[HSE06 hybrid DFT] Hf4S4Te3Se, two-dimensional crystal: IP = 5.44 eV
[HSE06 hybrid DFT] Sn3CuO4 (Amm2): calculated band gap = 0.00 eV
[OFR2] Zr3O2, (10-11) thin film, thickness t ≈ 12 Å: DOS within ~0.2 eV of EF = 0.524 states/eV per atom
[r2SCAN meta-GGA] La2AuGe (P21/m), neutral Ge vacancy, 32 atoms per supercell: DOS within ~0.4 eV of EF = 0.931 states/eV per atom
[DFT (PBEsol)] In2Te (C2/m), (1 1 0) surface plane, 8.2 Å thick film: surface energy per unit area = 0.26 J m⁻²
[MACE-MPA-0 (machine-learned potential)] delafossite ScAgO2 (R-3m), (11-20) surface, 4.8 Å film: surface energy per unit area = 1.03 J m⁻²
[HSE06 hybrid DFT] YCu3Ga2 (P63/mmc): DOS within ~0.4 eV of EF = 0.365 states/eV per atom
[r2SCAN meta-GGA] B20 NiSi (P213), substitutional Co on the Si site, on 1 of 16 sublattice sites: DOS within ~0.4 eV of EF = 0.329 states/eV per atom
[mBEEF] VNi3 (P63/mmc): volume per atom = 10.8 Å³/atom; vs measured: VNi3 (I4/mmm): volume = 11.31 Å³/atom (diffraction)
[r2SCAN meta-GGA] MnCr2GeSe6 (R3), neutral Se vacancy (site 2 of 2), 30 atoms per supercell: average displacement of first-nearest-neighbor atoms away from the defect site = 0.141 Å, maximum displacement of a host atom from its unrelaxed position = 0.192 Å
[GLLB-SC] Cd4ZnSe2S3 (P1): calculated band gap = 1.99 eV
[r2SCAN meta-GGA] Co2Ni3Al2 (C2/m), (1 1 0) surface plane, 9.8 Å thick film: total magnetic moment per atom = 0.58 Bohr magnetons per atom